First-principles data

Task: estimate the rVV10 result for intermetallic La2CuZn [No. 160] (remark: without LO-TO splitting).
Answer: ω_max(Γ) 180 cm⁻¹

Task: estimate the DFT (r2SCAN) result for Os3As2 [P-3m1] (remark: without LO-TO splitting).
Answer: ω_max(Γ) 276 cm⁻¹

Task: estimate the DFT (PBEsol) result for MgCd3S2Se2 [R3m] (+2% biaxial strain in the (0001) plane, other dimensions held) (remark: without LO-TO splitting).
Answer: ω_max(Γ) 281 cm⁻¹

Q: What does MACE-MPA-0 (machine-learned potential) give for intermetallic Hf2TiMnAl3 [No. 183] (-1% uniaxial strain along [11-20]) (remark: without LO-TO splitting)?
A: The ω_max(Γ) is 396 cm⁻¹.

Q: What does DFT (r2SCAN) give for cubic BAs [F-43m] (remark: without LO-TO splitting)?
A: The ω_max(Γ) is 697 cm⁻¹.
Measurements on it find a highest zone-centre phonon of 697.7 cm⁻¹ (zinc blende, single crystal, Raman spectroscopy).

Q: What does SevenNet-l3i5 (machine-learned potential) give for Ag2SiSe3 [No. 44] (remark: without LO-TO splitting)?
A: The ω_max(Γ) is 439 cm⁻¹.

Q: What does DFT (r2SCAN) give for the cesium vanadium phosphide CsVP2 [No. 227] (remark: without LO-TO splitting)?
A: The ω_max(Γ) is 520 cm⁻¹.

Q: What does DFT (r2SCAN) give for post-perovskite MgGeO3 [Cmcm] (+1% biaxial strain in the (100) plane) (remark: without LO-TO splitting)?
A: The ω_max(Γ) is 729 cm⁻¹.
In experiments on unstrained MgGeO3 (R-3), the highest zone-centre phonon is 722 cm⁻¹ (powder, Raman and infrared spectroscopy).

Task: estimate the SevenNet-l3i5 (machine-learned potential) result for intermetallic MgTaNi2 [No. 123] (remark: without LO-TO splitting).
Answer: ω_max(Γ) 228 cm⁻¹

Q: What does r2SCAN+rVV10 give for ordered TlI0.5Cl0.5 [No. 38] (remark: without LO-TO splitting)?
A: The ω_max(Γ) is 105 cm⁻¹.

Q: What does rVV10 give for Mo2SSe2Te [No. 156] (remark: without LO-TO splitting)?
A: The ω_max(Γ) is 353 cm⁻¹.

Task: estimate the SevenNet-l3i5+D3(BJ) (machine-learned potential) result for the sodium silver oxide NaAgO2 [No. 15] (remark: without LO-TO splitting).
Answer: ω_max(Γ) 586 cm⁻¹

Task: estimate the DFT (r2SCAN) result for Ta2Ti5 [I4/mmm] (remark: without LO-TO splitting).
Answer: ω_max(Γ) 236 cm⁻¹

Task: estimate the DFT (PBEsol) result for ordered PtS0.5Se0.5 [No. 115] (-1% uniaxial strain along [110]) (remark: without LO-TO splitting).
Answer: ω_max(Γ) 433 cm⁻¹

Q: What does DFT (LDA) give for NbPt [P4/mmm] (remark: without LO-TO splitting)?
A: The ω_max(Γ) is 197 cm⁻¹.

Task: estimate the DFT (r2SCAN) result for CsKAuP [P21/m] (at 2 GPa) (remark: without LO-TO splitting).
Answer: ω_max(Γ) 325 cm⁻¹

Task: estimate the hybrid DFT (HSE06) result for the lithium barium calcium antimonide Li2BaCaSb2 [No. 164] (remark: without LO-TO splitting).
Answer: ω_max(Γ) 362 cm⁻¹

Q: What does DFT (PBEsol) give for ordered Sn0.125Ge0.125Si0.75 [No. 111] (+1.2% biaxial strain in the (001) plane) (remark: without LO-TO splitting)?
A: The ω_max(Γ) is 460 cm⁻¹.

Task: estimate the WC result for Au2Ca2PSb [No. 156] (at 4 GPa) (remark: without LO-TO splitting).
Answer: ω_max(Γ) 254 cm⁻¹

Task: estimate the DFT (r2SCAN) result for alpha-quartz SiO2 [P3221] (remark: without LO-TO splitting).
Answer: ω_max(Γ) 1167 cm⁻¹
In experiments on it, the highest zone-centre phonon is 1157 cm⁻¹ (1.5 K, infrared reflectivity fit).

Task: estimate the DFT (r2SCAN) result for ordered Mg0.75Hg0.25O [No. 44] (remark: without LO-TO splitting).
Answer: ω_max(Γ) 611 cm⁻¹

Task: estimate the SevenNet-0 (machine-learned potential) result for Sc2SrSnO6 [R3] (remark: without LO-TO splitting).
Answer: ω_max(Γ) 639 cm⁻¹

Task: estimate the DFT (r2SCAN) result for intermetallic Sr2CaIn3Bi6 [No. 12] (+1.5% shear strain between [001] and [010]) (remark: without LO-TO splitting).
Answer: ω_max(Γ) 151 cm⁻¹

Q: What does DFT (r2SCAN) give for PtGe4S2Se3 [No. 160] (remark: without LO-TO splitting)?
A: The ω_max(Γ) is 236 cm⁻¹.

Q: What does DFT (PBEsol) give for CuGeNS [No. 186] (remark: without LO-TO splitting)?
A: The ω_max(Γ) is 1050 cm⁻¹.

Q: What does hybrid DFT (HSE06) give for δ-Al3Pd2 [No. 164] (at 1.5 GPa) (remark: without LO-TO splitting)?
A: The ω_max(Γ) is 341 cm⁻¹.

Q: What does DFT (PBEsol) give for AlB2-type ZrB2 (+6.75% shear strain between [11-20] and [1-100]) (remark: without LO-TO splitting)?
A: The ω_max(Γ) is 874 cm⁻¹.

Q: What does DFT (r2SCAN) give for C54 Al2Ru (-1.5% uniaxial strain along [010]) (remark: without LO-TO splitting)?
A: The ω_max(Γ) is 475 cm⁻¹.

Task: estimate the DFT (r2SCAN) result for the zirconium arsenide Zr2As [No. 139] (at 4 GPa) (remark: without LO-TO splitting).
Answer: ω_max(Γ) 284 cm⁻¹

Q: What does DFT (PBEsol) give for the cadmium tantalum oxide CdTa2O6 [No. 12] (remark: without LO-TO splitting)?
A: The ω_max(Γ) is 833 cm⁻¹.

Q: What does DFT (LDA) give for Ga3NAs2 [No. 156] (remark: without LO-TO splitting)?
A: The ω_max(Γ) is 578 cm⁻¹.

Task: estimate the MACE-MPA-0 (machine-learned potential) result for CdO [R3m] (remark: without LO-TO splitting).
Answer: ω_max(Γ) 432 cm⁻¹
When CdO (rocksalt, Fm-3m) is measured, the highest zone-centre phonon is 262 cm⁻¹ (infrared measurements).